Simulation summary

Mo3Ru4Co (Cmm2) by MACE-MPA-0 (machine-learned potential) -> Voigt–Reuss–Hill shear modulus 96.33 GPa, polycrystalline Young's modulus (Hill) 255.9 GPa, Voigt-Reuss-Hill Poisson ratio ν_VRH 0.328, longitudinal acoustic velocity (polycrystalline average) 5.864 km s⁻¹, v_t (polycrystal) 2.965 km s⁻¹, θ_D from elastic constants 408.4 K
trigonal Al2In4N5Sb (#156) by r2SCAN+rVV10 -> electronic density of states near the Fermi level (within about 0.4 eV) 0.118 states/eV per atom
C22H12N2O2S (P-1), at 2 GPa by rVV10 -> a 6.760 angstrom, lattice parameter b 10.24 angstrom, lattice constant c 10.40 angstrom, mass per unit volume 1.747 g cm⁻³, average nearest-neighbour interatomic distance 1.205 angstrom, minimum distance from O to its nearest neighbors 1.457 angstrom [expt.: C22H12N2O2S (P-1): a = 7.175, b = 10.612, c = 10.682 Å (173.1 K, X-ray diffraction, on the paper's own axes)]
monoclinic ordered Al2SSe1.5Te0.5 (#6) by r2SCAN+D3(BJ) -> electron band mass 0.35 m_0
tetragonal CGeSi (#119) by r²SCAN -> theoretical VBM–CBM gap 0.0 eV
rhombohedral InLaS2 (#166) by GGA-PBEsol -> lowest Γ-point phonon frequency excluding acoustic modes (imaginary reported as negative) -49.30 cm⁻¹
monoclinic Au3Ca2Co (#12) by LDA (remark: doubtful: it includes the strain energy of another functional's geometry) -> formation energy -0.5 eV per atom
hexagonal AsFe3W2 (#194), parallel spins by LDA -> net magnetic moment μ 0.5 μB per atom
tetragonal AgAl4Ca2Pd3 (#115) by PET-OMAD-S (machine-learned potential) -> Voigt–Reuss–Hill shear modulus 21.37 GPa, polycrystalline Young's modulus (Hill) 59.21 GPa, single-crystal elastic constant C11 106.4 GPa, single-crystal elastic constant C12 63.92 GPa, single-crystal elastic constant C13 81.77 GPa, single-crystal elastic constant C33 116.5 GPa
orthorhombic Co10Pd5Rh (#21) by PET-OMat-S (machine-learned potential) -> volume 13 Å^3/atom
ilmenite nickel titanium oxide, uniaxial strain ∥ [0001]: +2% by HSE -> theoretical VBM–CBM gap 4.1 eV
orthorhombic manganese dioxide (MnO2) (#58) by SCAN -> largest local spin magnetic moment μ_spin 2.590 μ_B [expt.: MnO2 (P42/mnm): ordered moment = 2.34 μB (for Mn)]
monteponite (cadmium(II) oxide) by HSE -> theoretical VBM–CBM gap 0.9 eV [expt.: optical gap = 2.5 eV (direct)]
orthorhombic AlCo3Rh3Ta (#38) by AM05 (remark: doubtful: it includes the strain energy of another functional's geometry) -> formation energy -0.3 eV per atom
SrMgSn2Se4 (Cmmm) by r2SCAN-L -> reflectivity at 589 nm 49.44 %, index of refraction n for 589 nm light 3.823, 589 nm extinction coefficient 2.643, index of refraction n for 193 nm light 1.535, 193 nm extinction coefficient 1.804
orthorhombic CGeLaZn2 (#63), under biaxial strain of -0.8% in the (001) plane by GGA-PBEsol -> electronic density of states near the Fermi level (within about 0.2 eV) 0.413 states/eV per atom, elastic strain energy 1.118 meV/atom, ⟨σ_∥⟩ (tension positive) -1.226 GPa
Sb2MoO6 (Aea2) by HSE -> theoretical VBM–CBM gap 2.8 eV
monoclinic Ba2HfSe4 (#11) by HSE -> electron band mass 0.61 m_0
As4S5 (P21/m) by rev-vdW-DF2 -> volume 25 Å^3/atom [expt.: volume = 25.16 Å³/atom (diffraction)]
trigonal Mo3S2Te4 (#156), under 3 GPa pressure by vdW-DF-cx -> volume 22 Å^3/atom
chalcopyrite magnesium silicon arsenide, sheared by +1.5% between the [100] and [001] axes by HSE -> theoretical minimum vertical band gap 1.828 eV, median of the optical transition energies 5.074 eV, elastic strain energy 0.773 meV/atom, shear stress 0.709 GPa [expt.: unstrained MgSiAs2 (I-42d): band gap = 1.83 eV]
trigonal Hf2NbS8Zr (#156), under 4 GPa pressure by HSE06+D3(BJ) -> electronic density of states near the Fermi level (within about 0.4 eV) 0.159 states/eV per atom
triclinic C5H6N2O4 (#2), (010) biaxial strain, ε_∥ = +3%, ε_⊥ = 0 by HSE06+D3 -> average nearest-neighbour interatomic distance 1.106 angstrom, minimum distance from O to its nearest neighbors 0.987 angstrom, maximum first-shell O–neighbour separation r_max 1.263 angstrom
Ca2LaYIn4Si4 (C2/m) by r2SCAN+SOC (remark: doubtful: it includes the strain energy of another functional's geometry) -> formation energy -0.4 eV per atom